First-principles data

When Ta$_2$Co intermetallic (I4/mcm, No. 140) is calculated with PBEsol, the mean atomic volume is 15.1 Å^3/atom. Experimentally, it has a volume of 15.49 Å³/atom (diffraction).

We ran PBEsol on Hf2ZrTiSi4 (Pm) and found that its mean atomic volume is 16.3 Å^3/atom.

We ran MS0 on Ir3Ni2 (R-3m) (remark: doubtful) and found that its net magnetization is 0.29 μB/atom.

We ran SevenNet-0 (machine-learned potential) on Hg5ZnSeSTe4 (P3m1) (1 + 1 superlattice) and found that its B$_0$ is 36 GPa.

We ran PBEsol on GeHfO$_3$ (R3m, No. 160) and found that its conduction-band effective mass is 0.62 m_0.

We ran PBEsol on the palladium gold selenide PdAu$_2$Se (Cmcm, No. 63) and found that its density of states within about 0.4 eV of the Fermi energy is 0.367 states/eV per atom.

We ran r2SCAN on TiPdNiAl intermetallic (F-43m, No. 216) and found that its density is 7.204 g/cm³, its nearest-neighbor distance averaged over all atoms is 2.619 Å, its unit-cell edge length a is 6.048 Å and its mean interatomic distance between titanium and its 8 nearest neighbouring atoms is 2.619 Å.

We ran r2SCAN on ReB (I41/amd) and found that its formation enthalpy is -0.09 eV per atom.